Crystal, Space group, Functional, Remark, Result, experimental value
cubic Eu, "Im-3m, No. 229", HSE, -, compression modulus 12 GPa, "Eu (bcc, Im-3m): bulk modulus 8.3 GPa (300 K)"
cubic Na₂S, -, r2SCANh, -, theoretical minimum direct band gap 3.65 eV, -
zircon-type ErPO₄, -, r2SCAN+rVV10, 4f levels left out, theoretical minimum direct band gap 6.94 eV, -
demicheleite-(Br) (BiSBr), Pnma, B3LYP, it relaxed far from the starting structure, theoretical minimum direct band gap 2.98 eV, "BiSBr (Pnma): smallest direct gap 1.97 eV (nanostructure, diffuse reflectance)"